Formula; Space group; System; Method; Remark; Result; measured
Ag2Hf2NbPO10; C2, #5; -; TM; -; mean electron mass 0.50 electron masses; -
Ba2CuZn; R3m, #160; at p = 3 GPa; DFT (PBEsol); without LO-TO splitting; top optical phonon 179 cm⁻¹; -
ordered Mg0.5Zn0.5SnAs2; Pc, #7; -; DFT (PBEsol); doubtful: the gap is so narrow that the bands may be inverted; hole mass (harmonic mean over directions) 0.070 m_e; -
Sc3ZrCu2; P4/mmm, #123; -; DFT (PBEsol); -; bulk modulus 88 GPa; -
LaAuSi; I-4m2, #119; -; DFT (r2SCAN); -; "lattice constant a 4.306 Å; lattice constant c 15.19 Å; density 8.586 g/cm³; mean distance to the nearest neighbour 2.724 Å"; -
GaSb; P4_2/mnm, #136; -; DFT-LDA; without LO-TO splitting; top optical phonon 240 cm⁻¹; GaSb (zinc blende, F-43m): highest zone-centre phonon 225.6 cm⁻¹ (Raman scattering)
MoZn2Al; P4/mmm, #123; sheared by +4.5% between the [100] and [001] axes; HISS; without LO-TO splitting; top optical phonon 344 cm⁻¹; -
BiSbTe5; Cm, #8; [010] axis strained uniaxially by -1%; r²SCAN+D3(BJ); -; volume 38 Å³ per atom; -
Mg2ZrIn5; C222, #21; -; DFT (r2SCAN); doubtful: the cell and its end members may not have kept one structure; energy of mixing from MgZr3 and MgIn3 in the I4/mmm structure -95.63 meV/atom; -
Ru2AgCu5; P4/mmm, #123; -; hybrid DFT (HSE06); -; calculated band gap 0.0 eV; -
LaPd2Al; Pmmn; -; PET-OMat-S (machine-learned potential); without LO-TO splitting; top optical phonon 288 cm⁻¹; -
Ti2MoCu; P4/mmm; -; EAM (force field); doubtful: it relaxed to a cell whose proportions differ from the given one's by over 8%; volume 16 Å³ per atom; -
ordered Cd0.25Hg0.75Te; R3m, #160; -; Stillinger-Weber (force field); -; lowest optical phonon at the zone centre (negative if imaginary) 27.26 cm⁻¹; -
InGa6P7; I-4m2, #119; -; BEEF-vdW; -; energy of formation -0.4 eV per atom; -
VPt; P4/mmm, #123; (001)-plane biaxial strain: -1%; hybrid DFT (HSE06); -; volume 14 Å³ per atom; unstrained VPt (P4/mmm): volume 14.08 Å³/atom (diffraction)
GaS; R-3m, #166; [11-20] axis strained uniaxially by -1%; r²SCAN+D3(BJ); -; volume 21 Å³ per atom; unstrained GaS (P63/mmc): volume 21.57 Å³/atom (diffraction)